Compound	Symmetry	System	observed	Method	Remark	Calculated lowest direct bandgap [eV]
HfSSe	P2_1/m	-	-	LDA	-	0.763
InGaSeTe	Cm	2D sheet, 2 layers	-	HSE06@PBE	-	1.458
Sn2SSe	Amm2	sheet, 2 layers	-	rev-vdW-DF2	doubtful	0.767
Si5C3Ge2	C2	(100)-oriented surface, 15.3 Å film	-	RPBE	-	0.507
PbO (lead monoxide)	P4/nmm	-	smallest direct gap = 2.84 eV (300 K, optical absorption)	LDA	-	2.117
CdP4 (cadmium tetraphosphide)	P2_1/c	(010)-oriented surface, 7.7 Å film	bulk CdP4 (monoclinic, P21/c): band gap = 1.0 eV	HSE06	doubtful: the cells may differ in a second way, such as a distortion that only some of them made, so their differences needn't come from the stated change	1.120
Bi2O2Se	I4/mmm	-	-	PBEsol	-	1.455
orthorhombic calcium chloride	Pnnm	(010)-oriented surface, 12.8 Å film	bulk CaCl2 (Pnnm): band gap = 10.5 eV (single crystal, XPS and quantum yield)	r2SCAN	-	6.009
Tl2O (thallous oxide)	R-3m	2D sheet, 4 layers	-	rev-vdW-DF2	-	0.846
GaAlO3	R3c	(11-20) surface, 7.3 Å film	GaAlO3 (alloy, R-3c): band gap = 6.45 eV (film, XPS energy-loss onset)	HSE06@PBE	-	3.961
In3PAs2	P3m1	(11-20) surface, 6.4 Å film	bulk In3PAs2 (alloy, F-43m): band gap = 0.7 eV (0 K, transmission edge and photoluminescence)	HSE06	-	1.400
zinc-blende CdTe	F-43m	(110) surface, 18.4 Å film	bulk CdTe (F-43m): band gap = 1.45 eV (bulk)	HSE06@PBE	-	1.839
YbMg2Sb2	P-3m1	(0001) surface, 14.8 Å film	-	PBE	doubtful: the gap is so narrow that the bands may be crossed or inverted	0.123
Al5P2As3	Imm2	(100)-oriented surface, 5.9 Å film	-	PBE+D4	-	0.485
Sr3CrN3	P6_3/m	(0001)-oriented surface, 5.3 Å film	-	PBEsol	doubtful	0.462
BiSbTe3	P2/m	2D sheet, 2 layers	-	HSE06@PBE	-	0.846
Ge4H	-	2D sheet, with Cl for the outermost H	-	PBEsol	-	0.218
MgCdTe2	I-42d	-	-	PBEsol	-	1.503
KBiS2	-	(11-20) film, about 10 Å thick, with Rb for the outermost K	-	HSE06@PBE	-	1.865
LiCuBr2	Pmn2_1	(100)-oriented surface, 4.0 Å film	-	HSEsol	-	4.134
BiSb5Se3Te6	Cm	sheet, 1 layer	-	PBE+D3(BJ)	-	0.944
rutile MgF2	P42/mnm	(001) surface, 4.6 Å film	bulk MgF2 (P42/mnm): band gap = 12.0 eV	HSE06+D3(BJ)	-	7.628
Ag2CO3	P21/m	(001) surface, 9.8 Å film	-	PBE	-	1.266
SnGe3	Pmn2_1	(100)-oriented surface, 4.2 Å film, hydrogen-capped	-	LDA	-	2.765
SnPtSe4	C2/m	2D sheet, 1 layer	-	LDA	-	1.221
Y3In2N5	R-3m	(11-20) surface, 3.4 Å film	-	r2SCAN	-	1.008
GeBi2Te4	R-3m	2D sheet, 1 layer	bulk GeBi2Te4 (R-3m): band gap = 0.18 eV	HSEsol	-	1.414
Na5SrCaP3	I-4m2	-	-	HSE06@PBE	-	1.443
Sc2TiSiO7	Cm	(010)-oriented surface, 4.3 Å film	-	HSE03	-	4.828
zincite (zinc(II) oxide)	-	(10-10)-oriented surface, 8.5 Å film	bulk ZnO (P63mc): band gap = 3.3 eV (298 K)	PBE+D3	-	1.054
Cs2SnF6 (cesium hexafluorostannate)	P-3m1	(11-20)-oriented surface, 12.6 Å film	-	PBEsol	-	5.202
ScZnInO4	R3m	(11-20)-oriented surface, 6.8 Å film	-	r2SCAN	-	2.353